First-principles data

## MnCr2SnO6 (space group R3)
r2SCAN+U shifted to the HSE06 gap results
threshold energy for direct absorption of 1 per micrometer: 3.80 eV
calculated onset energy in excess of the band gap Eg: 0.46 eV
threshold energy for direct absorption of 10 per micrometer: 4.05 eV
direct absorption coefficient at 589 nm: 0.00 per μm
ideal solar conversion efficiency of a 0.5 micron thick PV cell without phonon-assisted absorption: 0.4 %

## BaHg2Tl2 (space group P4_2/mnm)
r²SCAN results
R at λ = 450 nm: 63 %
R at λ = 550 nm: 65 %
R at λ = 633 nm: 64 %
R at λ = 650 nm: 64 %

## yttrium hydroxide (Y(OH)3) (space group R-3)
r²SCAN results
electron effective mass in the ab plane: 0.54 m₀
effective mass of electrons along the crystallographic c axis: 0.53 m₀

## UCoP2 (space group P4/nmm)
r²SCAN results
nearest-neighbour Co–P distance: 2.22 Å
nearest-neighbour spacing d(P–P): 2.58 Å
nearest-neighbour U–P distance: 2.90 Å

## BaPtSb (space group P63/mmc)
r2SCAN+rVV10 results
calculated band gap: 0.00 eV
measured: BaPtSb (P-6m2): band gap = 0 eV (a metal, no gap)

## Ni2CoSi (space group P21/m)
r²SCAN results
average spin moment per Co atom including induced moments: 1.72 Bohr magnetons

## SbO2H5F6 (space group P-1)
r2SCAN+rVV10 results
calculated band gap: 5.35 eV

## ZrNiIn (space group P-62m)
r²SCAN results
real part of the dielectric function at 633 nm: 4.0
imaginary part of the relative permittivity at 633 nm: 30

## C13H15FN2O2 (space group C2/c)
r2SCAN+rVV10 results
E_hull: 121 meV/atom
atomisation energy per atom: 4.92 eV per atom
mass density: 1.46 g/cm3

## orthorhombic perovskite EuRhO3
r²SCAN results
calculated smallest direct gap: 0.09 eV

## TaCu (space group Pmmn)
r²SCAN results
volume: 15.0 Å^3/atom

## Tl2CaTa2O7 (space group C2/m)
r2SCAN+rVV10 shifted to the HSE06 gap results
threshold energy for direct absorption of 1 per micrometer: 3.95 eV
calculated onset energy in excess of the band gap Eg: 1.12 eV
threshold energy for direct absorption of 10 per micrometer: 4.02 eV
direct absorption coefficient at 589 nm: 0.00 per μm
ideal solar conversion efficiency of a 0.5 micron thick PV cell without phonon-assisted absorption: 0.0 %